[GGA-PBE] Cs2CN2 (C2/m, No. 12): mean atomic volume = 25.2 Å³ per atom
[r²SCAN0] Ba2MgF6 (I4/m, No. 87): magnetic moment = 0.00 μ_B/atom
[r²SCAN] BaCo2(PO4)2 (R-3, No. 148): highest magnetic moment on any atom = 2.56 Bohr magnetons, FM stabilisation energy against the most favourable competing order = -158 meV per magnetic atom
[GGA-PBE] Th6IrIn2 (I4/m, No. 87): mean atomic volume = 29.1 Å³ per atom
[GGA-PBE] V4Cr3Sn (Im-3m): ρ = 7.29 g/cc, decomposition energy ΔE_d (compound minus competing phases) = 157 meV atom⁻¹, cohesive energy = 4.55 eV/atom, N(E_F) = 0.48 per eV per atom
[r²SCAN+rVV10] LiLuHgTe3 (R3m, No. 160): ρ = 6.68 g/cc, decomposition energy ΔE_d (compound minus competing phases) = 61 meV atom⁻¹, cohesive energy = 3.37 eV/atom
[HSE] Li2AlBO4 (I-4, No. 82): computed E_gap = 7.96 eV
[r²SCAN] FeNiAs2 (Pmma, No. 51): ρ = 7.59 g/cc, decomposition energy ΔE_d (compound minus competing phases) = 34 meV atom⁻¹, cohesive energy = 3.94 eV/atom, N(E_F) = 0.54 per eV per atom
[PBEsol against the same mixture] Ca2Be2ZrN4 (P21/c, No. 14), compare: mixture: ΔE vs. competing-phase mixture (PBEsol) = 45 meV atom⁻¹
[PBEsol+U] Mg4Mn5(AsO4)6 (P21/c, No. 14): optical dielectric constant = 3.30, lowest optical phonon frequency at Γ = 45 cm⁻¹, wavenumber of the highest vibrational mode at the Brillouin zone center with TO–LO splitting = 876 cm⁻¹
[r²SCAN+U] Fe4Al3CrO12 (R3): mean atomic volume = 9.4 Å³ per atom
[r²SCAN] Nb2Pb15Se3 (P-6m2, No. 187): E_form = -0.24 eV/atom
[GGA-PBE] MnCoB2 (P21/m, No. 11): computed E_gap = 0.00 eV
[r²SCAN+D4] HgIBr (Pca21, No. 29): mean atomic volume = 36.7 Å³ per atom
[r²SCAN] Li3Co5O10 (C2/m, No. 12): E_form = -1.54 eV/atom
[HSEsol] orthorhombic PbBr2: mean atomic volume = 30.1 Å³ per atom [measured: volume 30.34 Å³/atom (diffraction)]